Calculated properties

[WC] MnP-type platinum silicide, under uniaxial strain of +0.5% in the [100] direction: DOS near EF (about ±0.2 eV) = 0.233 states/eV per atom
[LDA] rock salt scandium antimonide: DOS near EF (about ±0.2 eV) = 0.188 states/eV per atom, Fermi velocity averaged over the Fermi surface = 6.947 10⁵ m/s, G_VRH = 39.70 GPa, Hill Young's modulus EH = 101.6 GPa, stiffness matrix element C11 = 182.4 GPa, stiffness matrix element C12 = 24.10 GPa
[optB88-vdW] MoSnTe4 (space group P-6m2): DOS near EF (about ±0.2 eV) = 0.405 states/eV per atom
[PBEsol] PdAu (space group R-3m), -1.2% uniaxial strain along [1-100] (remark: doubtful: the average over energy may be far from the value at the Fermi level itself, and can even change the other way): DOS near EF (about ±0.2 eV) = 0.654 states/eV per atom
[PBE] L12 Fe3Ga (space group Pm-3m): DOS near EF (about ±0.2 eV) = 0.463 states/eV per atom, spin polarization P close to the Fermi level = -34.55 %, largest local magnetic moment (spin contribution) = 2.400 Bohr magnetons [measured: Fe3Ga (Fm-3m): ordered moment = 1.5 μB (for Fe, 298 K, site A)]
[PBE] Co4GaBi (space group P-6m2): DOS near EF (about ±0.2 eV) = 1.620 states/eV per atom, spin polarization P close to the Fermi level = -58.77 %, largest local magnetic moment (spin contribution) = 1.331 Bohr magnetons
[PBE] BiNbP2I2 (space group P2/m): DOS near EF (about ±0.2 eV) = 0.461 states/eV per atom
[PBE] TiTaMo4 (space group P2/m), (001)-plane biaxial strain: +1.5%, cell clamped out of plane: DOS near EF (about ±0.2 eV) = 0.834 states/eV per atom, strain energy = 9.949 meV/atom, direction-averaged in-plane stress σip (positive for tension) = 6.769 GPa
[optB88-vdW] delta-niobium nitride: DOS near EF (about ±0.2 eV) = 0.475 states/eV per atom, Fermi velocity averaged over the Fermi surface = 8.172 10⁵ m/s, G_VRH = 126.9 GPa, Hill Young's modulus EH = 334.4 GPa, stiffness matrix element C11 = 653.5 GPa, stiffness matrix element C12 = 132.8 GPa [measured: shear modulus = 165 GPa (Voigt average of elastic constants measured by neutron scattering), Young's modulus = 360 GPa (cubic, 298 K), C11 = 608 GPa (295 K, neutron scattering), C12 = 134 GPa (295 K, neutron scattering)]
[LDA] Ge2VSbTe5 (space group P3m1), +1.6% biaxial strain in the (0001) plane, other dimensions held: DOS near EF (about ±0.2 eV) = 0.453 states/eV per atom, spin polarization P close to the Fermi level = 91.69 %, largest local magnetic moment (spin contribution) = 1.986 Bohr magnetons
[WC] GdY (space group R-3m), on the lattice of LaY: DOS near EF (about ±0.2 eV) = 2.091 states/eV per atom, Fermi velocity averaged over the Fermi surface = 2.261 10⁵ m/s, spin polarization P close to the Fermi level = -20.91 %, largest local magnetic moment (spin contribution) = 7.089 Bohr magnetons
[PBE] Ti4MoN5 (space group R-3m), under uniaxial strain of +3% in the [0001] direction: DOS near EF (about ±0.2 eV) = 0.434 states/eV per atom
[r2SCAN] Al2NiAg (space group R3m): DOS near EF (about ±0.2 eV) = 0.416 states/eV per atom, Fermi velocity averaged over the Fermi surface = 5.870 10⁵ m/s
[PBEsol] RuNiAl2 (space group P4/mmm), under uniaxial strain of -0.5% in the [100] direction: DOS near EF (about ±0.2 eV) = 0.347 states/eV per atom, Fermi velocity averaged over the Fermi surface = 5.331 10⁵ m/s, strain energy = 0.186 meV/atom, uniaxial stress σ (positive in tension) = -1.083 GPa
[PBE] Ga3Sb2As (space group P3m1), -1.5% biaxial strain in the (0001) plane: DOS near EF (about ±0.2 eV) = 0.026 states/eV per atom
[rSCAN] Pb2AsPS6 (space group C2/m): DOS near EF (about ±0.2 eV) = 0.365 states/eV per atom
[PBEsol] Ba2ZrRuO6 (space group Fm-3m): DOS near EF (about ±0.2 eV) = 0.268 states/eV per atom, spin polarization P close to the Fermi level = -94.87 %, largest local magnetic moment (spin contribution) = 1.083 Bohr magnetons
[PBEsol] TaTi2Ni2Si3 (space group Pm): DOS near EF (about ±0.2 eV) = 0.847 states/eV per atom
[PBE] Cu2NbBiO6 (space group R-3): DOS near EF (about ±0.2 eV) = 0.646 states/eV per atom, spin polarization P close to the Fermi level = -87.83 %, largest local magnetic moment (spin contribution) = 0.524 Bohr magnetons
[PBE] MnPbO3 (space group R-3c), pressure: 2.5 GPa: DOS near EF (about ±0.2 eV) = 0.268 states/eV per atom, spin polarization P close to the Fermi level = 89.82 %, largest local magnetic moment (spin contribution) = 2.997 Bohr magnetons
[revPBE] WReS2Te2 (space group P-6m2): DOS near EF (about ±0.2 eV) = 0.401 states/eV per atom
[vdW-DF] EuGe2-type calcium disilicide (space group P-3m1): DOS near EF (about ±0.2 eV) = 0.141 states/eV per atom, relative total energy (R-3m phase taken as zero) = 21.84 meV/atom
[PBE] SrCr2As2 (space group I4/mmm), under uniaxial strain of +3.6% in the [001] direction, other dimensions fixed: DOS near EF (about ±0.2 eV) = 0.680 states/eV per atom, largest local magnetic moment (spin contribution) = 2.548 Bohr magnetons, strain energy = 6.373 meV/atom, uniaxial stress σ (positive in tension) = 2.867 GPa [measured: unstrained SrCr2As2 (I4/mmm): ordered moment = 1.9 μB (polycrystal, for Cr, 12 K, neutron powder diffraction)]
[LDA] K2TaBiO6 (space group P4mm), lattice parameters set to K2TaNbO6 values (remark: doubtful): DOS near EF (about ±0.2 eV) = 0.151 states/eV per atom